δ-YH2 (Fm-3m): calculated and measured properties

### Debye temperature
| source | value | notes |
|---|---|---|
| PET-MAD-S 1.6 (machine-learned potential) | 481.9 K | calculated |
| r2SCAN | 529.3 K | calculated |
| MACE-MPA-0 (machine-learned potential) | 550.5 K | calculated |
| optB88-vdW | 521.1 K | calculated |
| PBEsol | 506.6 K | calculated |
| LDA | 510.7 K | calculated |
| measured | 537 K | - |

### Density
| source | value | notes |
|---|---|---|
| PBEsol | 4.414 g/cm³ | calculated |
| r2SCAN+rVV10 | 4.32 g/cm³ | calculated |
| r2SCAN | 4.29 g/cm³ | calculated |
| PBE | 4.28 g/cm³ | calculated |
| measured | 4.41 g/cm³ | - |

### Young's modulus
| source | value | notes |
|---|---|---|
| LDA | 134.9 GPa | calculated |
| optB88-vdW | 138.4 GPa | calculated |
| r2SCAN | 142 GPa | calculated |
| PBEsol | 131.3 GPa | calculated |
| PET-MAD-S 1.6 (machine-learned potential) | 115.9 GPa | calculated |
| MACE-MPA-0 (machine-learned potential) | 151.4 GPa | calculated |
| measured | 139 GPa | polycrystal, resonant ultrasound spectroscopy |